{"compound": "Ga₅AlP₆", "space_group": "Pm", "system": "-3% biaxial strain parallel to (001)", "method": "HSE06@PBE", "theoretical Eg [eV]": 1.86}
{"compound": "LaOCl", "space_group": "P4/nmm", "method": "PBE+D3(BJ)", "conduction-band effective mass [mₑ]": 0.76}
{"compound": "cuprite (Cu₂O)", "experiment": "bulk modulus = 105.7 GPa (Cu2O type, 293 K, adiabatic, Hill average from single-crystal elastic constants, ultrasonic pulse)", "method": "PBEsol", "B0 [GPa]": 130}
{"compound": "BaCuF₄", "space_group": "Cmc2₁", "system": "-1% strain applied along the [001] axis", "experiment": "unstrained BaCuF4 (Cmc21): volume = 14.46 Å³/atom (diffraction)", "method": "LDA", "remark": "doubtful", "cell volume per atom [Å^3/atom]": 13.1}
{"compound": "LiSrGaP₂", "space_group": "I4̄m2", "system": "keeping the LiBaGaP₂ lattice", "method": "GW (G0W0 from PBE)", "theoretical direct band gap [eV]": 1.525}
{"compound": "Mg₄S₃Te", "space_group": "Pm", "system": "+1.5% strain applied along the [010] axis", "method": "PET-MAD-S 1.6 (machine-learned potential)", "cell volume per atom [Å^3/atom]": 25.2}
{"compound": "BaCaMn₂O₆", "space_group": "P4/mmm", "method": "PW91", "remark": "not the ground state; doubtful", "average DOS within approximately ±0.2 eV of the Fermi level [states/eV per atom]": 0.261, "spin polarization near the Fermi level [%]": 93.56}
{"compound": "B₄N₃As", "space_group": "Pmm2", "system": "keeping the B₄N₃P lattice", "method": "PBE", "average DOS within approximately ±0.2 eV of the Fermi level [states/eV per atom]": 0.034}
{"compound": "LaRh₂InBi", "space_group": "I4mm", "method": "PET-OMat-S (machine-learned potential)", "G_Hill [GPa]": 17.42, "Young's modulus (Voigt–Reuss–Hill average) [GPa]": 48.69, "C11 [GPa]": 89.66, "C12 [GPa]": 72.17, "C13 [GPa]": 69.57, "C33 [GPa]": 118.0}
{"compound": "HfZrN₂", "space_group": "P4/mmm", "method": "PBE", "ρ_calc [g/cc]": 10.37, "mean nearest-neighbour distance [Å]": 2.283, "cell length a [Å]": 3.231, "c lattice constant [Å]": 4.566, "average of the 6 shortest interatomic distances from the Zr site [Å]": 2.284}
{"compound": "TiVSiGe", "space_group": "Pm", "system": "-1.6% biaxial strain in the (010) plane", "method": "PBEsol", "cell length a [Å]": 2.755, "unit-cell edge length b [Å]": 3.737, "c lattice constant [Å]": 5.556, "ρ_calc [g/cc]": 5.941, "mean nearest-neighbour distance [Å]": 2.515, "minimum first-shell coordination distance d_min of Ge [Å]": 2.547}
{"compound": "GaAlPSb", "space_group": "P3m1", "system": "+1% biaxial strain parallel to (0001)", "method": "PET-OMAD-S (machine-learned potential)", "cell volume per atom [Å^3/atom]": 24.8}